Computed values

crystal  symmetry  case  theory  remark  result  lab value
Rb2OsO2F4  C2/m  strained +2.25% in shear between [010] and [100]  r2SCAN  -  total (electronic + ionic) dielectric constant 7  -
TaZrCN  P63mc  -  MS1  -  density of electronic states g(E) within roughly 0.2 eV on either side of the Fermi level 0.247 states/eV per atom  -
Ti3Mo2Si2C7  R3m  -  PBEsol  -  elastic constant C44 20.33 GPa; Hill-averaged Poisson ratio 0.387; polycrystalline longitudinal sound velocity 7.536 km/s; S-wave velocity of the polycrystalline material 3.238 km/s; Debye temperature from elastic constants 475.2 K  -
niobium gold aluminum carbide (Nb4AuAlC2)  P-6m2  -  PBEsol  -  density of electronic states g(E) within roughly 0.2 eV on either side of the Fermi level 0.367 states/eV per atom; polycrystalline shear modulus in the Voigt-Reuss-Hill approximation 107.1 GPa; polycrystalline Young's modulus (Hill) 272.7 GPa; elastic constant C11 341.0 GPa; elastic constant C12 118.0 GPa; elastic constant C13 140.8 GPa  -
MgMoRu2  P4/mmm  -  MS-PBEl  -  density of electronic states g(E) within roughly 0.2 eV on either side of the Fermi level 0.482 states/eV per atom; mean Fermi velocity ⟨vF⟩ 3.868 10⁵ m/s  -
ordered Ba0.25Sr0.75O  Pm-3m  -  r2SCAN  -  computed electronic band gap 2.9 eV  -
ordered AgInSe0.5S1.5  C2  +1% (001) biaxial strain  LDA  -  E_strain 0.981 meV atom⁻¹; half-trace of the in-plane stress tensor (compression negative) 0.656 GPa  -
ordered AlP0.6As0.4  Imm2  -  GFN1-xTB (tight binding)  -  bulk modulus B 69 GPa  -
Cs2GeCl5I  I4mm  -  r2SCAN+D3(BJ)  -  hole effective mass mh* harmonically averaged over directions 1.081 m_0  -
actinium gallium fluoride (AcGaF6)  R-3m  4 GPa  r2SCAN+SOC  -  computed Eg^dir 7.402 eV  -
Co2Ni2Ga3Hg intermetallic  Fmmm  -  PBEsol  -  cell volume per atom 13 Å³ per atom  -
calcium cadmium zinc sulfide (CaCdZnS3)  Cm  -  MS0  -  hole effective mass mh* harmonically averaged over directions 0.704 m_0  -
ordered Sc0.5Al0.5N  P-4m2  2 GPa  r2SCAN  -  cell parameter a 3.249 Å; c lattice constant 4.646 Å; mass density 3.385 g cm⁻³; average nearest-neighbor distance ⟨dNN⟩ 1.962 Å; minimum distance from Sc to its nearest neighbors 2.076 Å; largest Sc–ligand distance in the first coordination shell 2.076 Å  -
tungsten silicide (WSi)  P213  -  LDA  -  density of electronic states g(E) within roughly 0.2 eV on either side of the Fermi level 0.585 states/eV per atom  -
Lu3BiO4Br4  I4mm  -  r2SCAN+D3(BJ)  -  hole effective mass mh* harmonically averaged over directions 1.150 m_0; largest normal-mode wavenumber at the simulation cell's Brillouin-zone center 625.1 cm⁻¹; mixing enthalpy with respect to P4/nmm LuOBr and P4/nmm BiOBr 13.98 meV atom⁻¹  -
Y2Se2Te  Immm  -  PBEsol  -  me* 0.35 m_0  -
MnAu5 intermetallic  Cmmm  -  HSE03  -  net magnetic moment μ 0.8 μB per atom  -
TaPd6Al  P4/mmm  -  PBEsol  -  bulk modulus B 212 GPa  -
wurtzite cadmium selenide  P63mc  -  LDA  -  cell volume per atom 28 Å³ per atom  volume 28.05 Å³/atom (diffraction)
TaZr3Ga2 intermetallic  Fmm2  -  r2SCAN  -  cell volume per atom 19 Å³ per atom  -
HfZr2  P6/mmm  -1.5% biaxial strain in the (0001) plane  HSE06  -  cell volume per atom 22 Å³ per atom  -
cadmium indium tin oxide (CdIn2SnO6)  R3  -  SevenNet-0 (machine-learned potential)  without LO-TO splitting  maximum zone-center phonon frequency (no LO-TO splitting) 562 cm⁻¹  -
methane  I-43m  -  HSE06+D3  doubtful: two programs disagree under rVV10  cell parameter a 4.546 Å  -
Sr2N2Cl  C2/c  constrained to the Ba2N2Cl lattice  HISS  doubtful: a missing or small moment may come from starting with too little spin, or none  computed electronic band gap 0.0 eV  -
strontium gold germanide (SrAuGe)  P-6m2  -  PBEsol  doubtful: differences from other cells or methods may come from unequal k-meshes, smearings or other settings; without LO-TO splitting  maximum zone-center phonon frequency (no LO-TO splitting) 178 cm⁻¹  -
palladium diantimonide  Pnnm  -2.4% uniaxial strain parallel to [010]  PET-OMAD-S (machine-learned potential)  -  E_strain 4.955 meV atom⁻¹; uniaxial tensile stress (negative in compression) -2.818 GPa  -
ordered RbMgP0.5As0.5  P4mm  -  PBEsol  -  formation enthalpy -0.7 eV per atom  -
ScZn2 intermetallic  P-62m  -  r2SCAN+D3(BJ)-ATM  -  computed electronic band gap 0.0 eV  -
YNiAuZn intermetallic  R3m  +1.5% (0001) biaxial strain  r2SCAN  -  density of electronic states g(E) within roughly 0.2 eV on either side of the Fermi level 0.555 states/eV per atom; mean Fermi velocity ⟨vF⟩ 5.535 10⁵ m/s; E_strain 4.065 meV atom⁻¹; half-trace of the in-plane stress tensor (compression negative) 2.259 GPa  -
LaY4 intermetallic  I4/m  -  PET-OMAD-S (machine-learned potential)  without LO-TO splitting  maximum zone-center phonon frequency (no LO-TO splitting) 121 cm⁻¹  -
AsTaO4  I41/a  -  PBEsol  -  lowest ω_opt(Γ) (< 0 if imaginary) -148.5 cm⁻¹; average high-frequency dielectric constant 8.365; directionally averaged long-wavelength refractive index 2.892; ne − no -0.329  -
NaLiSrBr4  Cm  -  WC  -  cell volume per atom 31 Å³ per atom  -